Simulation summary

Q: What does PBEsol give for Ba2ZrSnO6 in Fm-3m (under 1.5 GPa pressure)?
A: The a is 8.276 angstrom, the mass per unit volume is 6.804 g cm⁻³, the average nearest-neighbour interatomic distance is 2.237 angstrom and the average distance from the Sn site to its 6 nearest neighbors is 2.063 angstrom.

Q: What does PBEsol give for Ta4CrC5 in R-3m (-0.5% biaxial strain in the (10-10) plane)?
A: The a is 3.129 angstrom, the c lattice constant is 37.04 angstrom, the mass per unit volume is 13.32 g cm⁻³, the average nearest-neighbour interatomic distance is 2.168 angstrom, the shortest C nearest-neighbour distance is 2.095 angstrom and the distance from C to its farthest first-shell neighbor is 2.233 angstrom.

Task: estimate the PBEsol result for SrTiNi2Bi2 in R3m (-1.6% (0001) biaxial strain).
Answer: a 4.301 angstrom, c lattice constant 24.37 angstrom, mass per unit volume 8.560 g cm⁻³, average nearest-neighbour interatomic distance 2.576 angstrom, shortest Ti nearest-neighbour distance 2.320 angstrom and distance from Ti to its farthest first-shell neighbor 2.320 angstrom

Task: estimate the PBE result for La2Ni2In in Pbam.
Answer: a 7.623 angstrom, unit-cell edge length b 15.52 angstrom and c lattice constant 3.891 angstrom

Task: estimate the PBEsol result for Al4HfZrC5 in R3m.
Answer: a 3.321 angstrom, c lattice constant 40.75 angstrom, mass per unit volume 5.602 g cm⁻³ and average nearest-neighbour interatomic distance 2.080 angstrom

Task: estimate the PBE result for TmFe2Al in Pnma.
Answer: a 7.628 angstrom, unit-cell edge length b 6.315 angstrom and c lattice constant 5.527 angstrom

Task: estimate the PBEsol result for MgMn4S6 in R-3 (-1.2% (0001) biaxial strain).
Answer: a 5.812 angstrom, c lattice constant 16.96 angstrom, mass per unit volume 4.383 g cm⁻³, average nearest-neighbour interatomic distance 2.354 angstrom, shortest S nearest-neighbour distance 2.338 angstrom and distance from S to its farthest first-shell neighbor 2.476 angstrom

Task: estimate the PBEsol result for Sr2HfSnO6 in I4/m.
Answer: a 5.698 angstrom, c lattice constant 8.221 angstrom, mass per unit volume 7.073 g cm⁻³ and average nearest-neighbour interatomic distance 2.164 angstrom

Task: estimate the PBEsol result for TaNbN2 in P-6m2.
Answer: a 2.930 angstrom, c lattice constant 5.731 angstrom, mass per unit volume 11.76 g cm⁻³ and average nearest-neighbour interatomic distance 2.215 angstrom

Q: What does PBE give for Ti2Mo2C3Si in P6_3/mmc (-1.6% (0001) biaxial strain)?
A: The a is 3.026 angstrom, the c lattice constant is 23.11 angstrom, the mass per unit volume is 6.378 g cm⁻³, the average nearest-neighbour interatomic distance is 2.187 angstrom, the shortest Ti nearest-neighbour distance is 2.072 angstrom and the distance from Ti to its farthest first-shell neighbor is 2.072 angstrom.

Task: estimate the PBE+U result for EuMn6Fe6B6 in R-3m.
Answer: a 9.634 angstrom and c lattice constant 7.649 angstrom

Experiment gives Sr3As4 (Fdd2) a = 14.84, b = 17.89, c = 5.97 Å (diffraction, on the paper's own axes).
Task: estimate the PBEsol result for Sr3As4 in Fdd2.
Answer: a 14.73 angstrom, unit-cell edge length b 17.78 angstrom, c lattice constant 5.939 angstrom, mass per unit volume 4.805 g cm⁻³ and average nearest-neighbour interatomic distance 2.763 angstrom

Task: estimate the PBEsol result for HfWO5 in Pm (-3% biaxial strain in the (100) plane).
Answer: a 3.926 angstrom, unit-cell edge length b 3.681 angstrom, c lattice constant 6.361 angstrom, mass per unit volume 8.053 g cm⁻³, average nearest-neighbour interatomic distance 1.878 angstrom and shortest W nearest-neighbour distance 1.790 angstrom

Task: estimate the r²SCAN result for InGa2AlSb4 in Pmm2 (uniaxially strained by -1.5% along [100]).
Answer: a 4.350 angstrom, unit-cell edge length b 4.422 angstrom, c lattice constant 12.59 angstrom, mass per unit volume 5.270 g cm⁻³, average nearest-neighbour interatomic distance 2.679 angstrom and shortest In nearest-neighbour distance 2.795 angstrom

Q: What does PBE+D3(BJ) give for tungsten trisulfide in P4/nmm?
A: The a is 6.310 angstrom, the c lattice constant is 5.688 angstrom, the mass per unit volume is 4.107 g cm⁻³, the average nearest-neighbour interatomic distance is 2.218 angstrom and the minimum nearest-neighbour distance for W is 2.125 angstrom.

In experiments on TlInTe2 (I4/mcm), a = 8.48, c = 7.189 Å (tetragonal TlSe-type (B37), powder, X-ray diffraction).
Task: estimate the r²SCAN result for TlSe-type thallium indium ditelluride.
Answer: a 8.660 angstrom, c lattice constant 7.281 angstrom, mass per unit volume 6.987 g cm⁻³ and average nearest-neighbour interatomic distance 3.035 angstrom

Q: What does PBE give for Sr2CdInBi4 in I-4m2?
A: The a is 4.881 angstrom, the c lattice constant is 21.57 angstrom, the mass per unit volume is 8.006 g cm⁻³ and the average nearest-neighbour interatomic distance is 3.328 angstrom.

In experiments on NaCuSe (P4/nmm), a = 4.1, c = 6.82 Å (diffraction).
Q: What does PBEsol give for NaCuSe in P4/nmm?
A: The a is 4.023 angstrom, the c lattice constant is 6.813 angstrom, the mass per unit volume is 4.984 g cm⁻³ and the average nearest-neighbour interatomic distance is 2.658 angstrom.

Q: What does PBE+D3(BJ) give for AlNbN2Br2 in Pm?
A: The a is 5.633 angstrom, the unit-cell edge length b is 3.261 angstrom, the c lattice constant is 5.664 angstrom, the mass per unit volume is 4.931 g cm⁻³, the average nearest-neighbour interatomic distance is 2.188 angstrom and the lattice angle β of the conventional cell is 94.99 degrees.

Task: estimate the PBE result for Hf2TiNbN4 in Pmn2_1 (-1% (001) biaxial strain).
Answer: a 3.032 angstrom, unit-cell edge length b 10.71 angstrom, c lattice constant 5.324 angstrom, mass per unit volume 10.64 g cm⁻³, average nearest-neighbour interatomic distance 2.185 angstrom and shortest Ti nearest-neighbour distance 2.160 angstrom

Q: What does rev-vdW-DF2 give for Sc2GeSb2Se7 in P-3m1 (-0.75% (0001) biaxial strain)?
A: The a is 3.925 angstrom, the c lattice constant is 22.55 angstrom, the mass per unit volume is 5.293 g cm⁻³, the average nearest-neighbour interatomic distance is 2.754 angstrom, the shortest Sc nearest-neighbour distance is 2.621 angstrom and the distance from Sc to its farthest first-shell neighbor is 2.871 angstrom.

When TiSO5 (Pnma) is measured, a = 10.953, b = 5.152, c = 6.426 Å (298 K, diffraction, on the paper's own axes). When unstrained TiSO5 (orthorhombic, Pmn21) is measured, the density is 2.96 g/cm³.
Task: estimate the PBEsol result for TiSO5 in Pnma (uniaxially strained by -1% along [010]).
Answer: a 11.13 angstrom, unit-cell edge length b 5.202 angstrom, c lattice constant 6.611 angstrom, mass per unit volume 2.775 g cm⁻³, average nearest-neighbour interatomic distance 1.560 angstrom and shortest O nearest-neighbour distance 1.463 angstrom

Q: What does PBE give for Ni2SiGe in Pmc21?
A: The a is 3.405 angstrom, the unit-cell edge length b is 5.755 angstrom, the c lattice constant is 5.300 angstrom, the mass per unit volume is 6.974 g cm⁻³ and the average nearest-neighbour interatomic distance is 2.319 angstrom.

Task: estimate the PBE result for FeZnSSe in Cm (+2.4% (001) biaxial strain).
Answer: a 6.871 angstrom, unit-cell edge length b 4.020 angstrom, c lattice constant 6.654 angstrom, mass per unit volume 4.446 g cm⁻³, average nearest-neighbour interatomic distance 2.380 angstrom and shortest S nearest-neighbour distance 2.342 angstrom

Q: What does PBE+D3(BJ) give for W2SeTe3 in P3m1 (under 6 GPa pressure)?
A: The a is 3.365 angstrom, the c lattice constant is 12.95 angstrom, the mass per unit volume is 10.84 g cm⁻³, the average nearest-neighbour interatomic distance is 2.640 angstrom, the shortest Te nearest-neighbour distance is 2.690 angstrom and the distance from Te to its farthest first-shell neighbor is 2.700 angstrom.

Experiment gives TiSi2 (Fddd) a = 4.8, b = 8.268, c = 8.552 Å (diffraction, on the paper's own axes) and a density of 4.1 g/cm³.
Task: estimate the PBE result for C54-titanium disilicide.
Answer: a 4.806 angstrom, unit-cell edge length b 8.268 angstrom, c lattice constant 8.557 angstrom, mass per unit volume 4.065 g cm⁻³, average nearest-neighbour interatomic distance 2.541 angstrom and shortest Ti nearest-neighbour distance 2.556 angstrom

As measured, ZnS (P63mc) has a = 3.824, c = 31.2 Å (wurtzite 10H). As measured, ZnS (phase not stated) has a density of 3980 kg/m³ (298 K).
Q: What does PBEsol give for 10H-zinc sulfide?
A: The a is 3.789 angstrom, the c lattice constant is 30.96 angstrom, the mass per unit volume is 4.204 g cm⁻³, the average nearest-neighbour interatomic distance is 2.320 angstrom, the shortest Zn nearest-neighbour distance is 2.320 angstrom and the distance from Zn to its farthest first-shell neighbor is 2.325 angstrom.

Task: estimate the PBE result for La2ScAl3S9 in Cmmm (at 6 GPa).
Answer: a 6.441 angstrom, unit-cell edge length b 19.55 angstrom, c lattice constant 4.519 angstrom, mass per unit volume 4.039 g cm⁻³, average nearest-neighbour interatomic distance 2.399 angstrom and average distance from the Sc site to its 12 nearest neighbors 3.124 angstrom

Task: estimate the PBEsol result for La2AlInGeSi in Imm2 (uniaxially strained by +0.75% along [100]).
Answer: a 4.339 angstrom, unit-cell edge length b 4.387 angstrom, c lattice constant 15.01 angstrom, mass per unit volume 6.049 g cm⁻³, average nearest-neighbour interatomic distance 2.721 angstrom and shortest Al nearest-neighbour distance 2.439 angstrom

Measurements on PbZrO3 (Pbam) find a density of 8.3 g/cm³.
Task: estimate the PBEsol result for lead zirconate in P4mm.
Answer: a 4.117 angstrom, c lattice constant 4.254 angstrom, mass per unit volume 7.977 g cm⁻³, average nearest-neighbour interatomic distance 2.134 angstrom, shortest Zr nearest-neighbour distance 1.976 angstrom and distance from Zr to its farthest first-shell neighbor 2.278 angstrom

Task: estimate the LDA result for MnFe2Al in R-3m (+1% (11-20) biaxial strain).
Answer: a 3.948 angstrom, c lattice constant 9.671 angstrom, mass per unit volume 7.448 g cm⁻³, average nearest-neighbour interatomic distance 2.400 angstrom, shortest Fe nearest-neighbour distance 2.399 angstrom and distance from Fe to its farthest first-shell neighbor 2.428 angstrom

Q: What does PBE give for HfZrCu2Si4 in P4mm (-2% (001) biaxial strain)?
A: The a is 3.626 angstrom, the c lattice constant is 9.219 angstrom, the mass per unit volume is 6.975 g cm⁻³, the average nearest-neighbour interatomic distance is 2.524 angstrom, the shortest Hf nearest-neighbour distance is 2.704 angstrom and the distance from Hf to its farthest first-shell neighbor is 3.046 angstrom.